Computed values

compound  symmetry  system  experiment  functional  calculated bandgap energy [eV]
Sn2PbSi  P3m1  at 4.5 GPa  -  r2SCAN+SOC  0.00
CdPbO3  R-3, no. 148  on the lattice of CdSnO3  -  HSE06  1.55
In3BN3P  P3m1, no. 156  +2% biaxial strain in the (11-20) plane, other dimensions held  -  r2SCAN+SOC  0.00
SrTiPt2Al  I-4m2, no. 119  -  -  rSCAN  0.00
Co4Zn  I4/m, no. 87  at 8 GPa  -  PBEsol  0.00
SbBr3 (antimony(III) bromide)  P-1, no. 2  at 2 GPa  -  GW (G0W0@HSE06)  3.17
Ge (germanium)  Cmcm, no. 63  -  -  evGW0@r2SCAN  0.72
ordered Sn0.5Si0.375Ge0.125  Cm, no. 8  -  -  HSE06  0.43
InGa2P3  I-4m2, no. 119  +1.5% biaxial strain in the (001) plane  -  HSE06  1.95
wurtzite-derived Mg2PN3  -  +2% biaxial strain in the (100) plane  unstrained Mg2PN3 (Cmc21): optical gap 5.0 eV (at an unstated temperature, by diffuse reflectance spectroscopy)  DD-RSH-CAM  5.81
MnCrAl  P4/nmm, no. 129  -  -  rMS-RPBEl  0.00
ScTaO4 (scandium orthotantalate)  C2/c, no. 15  -  -  HSE06  5.39
YbPd2Si2  I4/mmm, no. 139  -  band gap 0 eV (ThCr2Si2 type, a metal, no gap)  HSE06  0.00
CsBr (caesium bromide)  P6_3/mmc, no. 194  started as P63/mmc  CsBr (Pm-3m): band gap 7.3 eV  QSGW  7.29
Hf2TiMnAl3  P6mm, no. 183  -  -  LDA+SOC  0.00
PbSiO4  C222_1, no. 20  on the lattice of SnSiO4  -  SCAN  1.83
In4GeP2S  I-42m  -  -  SCAN  0.54
chalcopyrite AgAlSe2  I-42d  -  band gap 2.7 eV (powder, diffuse reflectance)  HISS  2.79
Al2O3 (aluminium oxide)  Pnnm, no. 58  -  Al2O3 (phase not stated): band gap 8.7 eV  DSH  7.71
TaRuRhGa  F-43m, no. 216  on the lattice of ZrRuRhGa  -  HISS  0.00
BaLaPd2P2  P-3m1, no. 164  at 3 GPa  -  PBEsol  0.00
La2SbO2  I4/mmm  -  La2SbO2 (anti-ThCr2Si2 type tetragonal, I4/mmm): band gap 0.17 eV (film, optical absorption)  PBEsol  0.00
SnSi2Ge3  I-4m2, no. 119  -  -  r2SCAN-L  0.42
MgHfAgZn  F-43m, no. 216  -  -  r2SCAN  0.00
SnTi2Se6  C2/m, no. 12  -  -  optB88-vdW  0.00
ordered Ga0.25Al0.75N  C2/m, no. 12  -3% biaxial strain in the (001) plane  Ga0.25Al0.75N (alloy, wurtzite, P63mc): band gap 5.25 eV (film, 300 K, deep-UV photoluminescence)  HSE12  4.99
LaY2ZrO  P4/mmm, no. 123  -  -  SCAN  0.00
Ru4NiRh3P4  P-43m, no. 215  -  -  r2SCAN+rVV10  0.00
GaAl3P3N  Pmm2, no. 25  -  -  DD-r2SCANH  1.91
FeNiCu2  P4mm  -  -  r2SCAN+SOC  0.00
CaF2  Fm-3m  -  band gap 12.5 eV  MN15-L  6.72
Mg2Zn2S3Te  Amm2, no. 38  at 1 GPa  -  TASK  2.63